PBE run on CsCl-type YCu finished: formation energy from the elements = -0.26 eV per atom; vs measured: formation enthalpy -39 kJ/mol
optB88-vdW run on Ba3V2O8 (space group R-3m) finished: formation energy from the elements = -3.18 eV per atom
HSE06, corrected for spin-orbit coupling run on CsCl-type TlI (space group Pm-3m) finished: formation energy from the elements = -0.61 eV per atom; vs measured: TlI (rhomb, Cmcm): formation enthalpy -123.7 kJ/mol (298 K)
PET-OMATPES (a learned potential that was trained on r2SCAN), at its own relaxed structure and not DFT's run on KB3O5 (space group P21/c) finished: formation energy from the elements = -2.58 eV per atom; vs measured: K2B6O10 (phase not stated): formation enthalpy -1107.4 kcal/mol, or -2.6679 eV/atom (polycrystal, 298 K, solution calorimetry)
r2SCAN+rVV10 run on NbS2Cl2 (space group C2/m) finished: formation energy from the elements = -1.28 eV per atom
MACE-MPA-0 (a learned potential that was trained on PBE), at its own relaxed structure and not DFT's run on MnP-type IrSi (space group Pnma) finished: formation energy from the elements = -0.71 eV per atom; vs measured: formation enthalpy -133.89 kJ/mol
optB88-vdW run on potassium copper gallium selenide K2CuGa3Se6 (space group C2/c, #15) finished: formation energy from the elements = -0.83 eV per atom
r2SCAN+D4 run on Co4Nb2O9 (space group P-3c1) finished: formation energy from the elements = -1.99 eV per atom
r2SCAN+rVV10 run on B1 CeS finished: formation energy from the elements = -2.35 eV per atom; vs measured: formation enthalpy -459.4 kJ/mol (298 K)
vdW-DF2 run on K2S (space group Fm-3m) finished: formation energy from the elements = -1.30 eV per atom; vs measured: formation enthalpy -380.7 kJ/mol (298 K)
PBEsol run on Cs5P5Se12 (space group P-4, #81) finished: formation energy from the elements = -0.62 eV per atom
BEEF-vdW run on K3Ta2AsS11 (space group Cc, #9) finished: formation energy from the elements = -0.87 eV per atom
PBE+D3 run on cerium rhodium arsenide CeRhAs (space group Pnma, #62) finished: formation energy from the elements = -1.13 eV per atom
r2SCAN+D4 run on Ru2VGe (space group Fm-3m) finished: formation energy from the elements = -0.43 eV per atom
MS2 run on Zr2SnC MAX phase (space group P63/mmc) finished: formation energy from the elements = -0.87 eV per atom
revTPSS run on 3C-SiC (space group F-43m) finished: formation energy from the elements = -0.31 eV per atom; vs measured: formation enthalpy -62.7 kJ/mol (3C, 298 K)